DFT results

HgCN₂ (P2₁/c), at 4 GPa | r2SCAN+rVV10 | length of lattice vector a: 5.505 angstrom | b: 7.042 angstrom | c lattice constant: 6.276 angstrom | density: 7.316 g/cm³ | mean nearest-neighbour distance: 1.436 angstrom | shortest center-to-vertex distance in the Hg coordination polyhedron: 2.090 angstrom; vs measured: HgCN2 (P21/c): a = 5.552 Å (diffraction by Liu et al., on the paper's own axes)
FePt₂Cd (P4/mmm) | PET-OMat-S (machine-learned potential) (remark: without LO-TO splitting) | highest-frequency Γ mode without LO–TO splitting: 242 cm-1